Calculated properties

At the EAM (force field) level, AgCoCu [#44] (under an applied pressure of 6 GPa) shows a volume of 13 Å³/atom.

According to PET-OMat-S (machine-learned potential), C<sub>2</sub>SnTi [#166] (ε<sub>biax</sub> = -1.2% in the (0001) plane) has a volume of 12 Å³/atom.

At the rev-vdW-DF2 level, tetragonal OSn shows a volume of 18 Å³/atom. Experiment gives OSn (P4/nmm) a volume of 17.48 Å³/atom (diffraction).

According to DFT (PBE), chalcopyrite AlCuS<sub>2</sub> has a volume of 19 Å³/atom. In experiments on it, the volume is 18.38 Å³/atom (diffraction).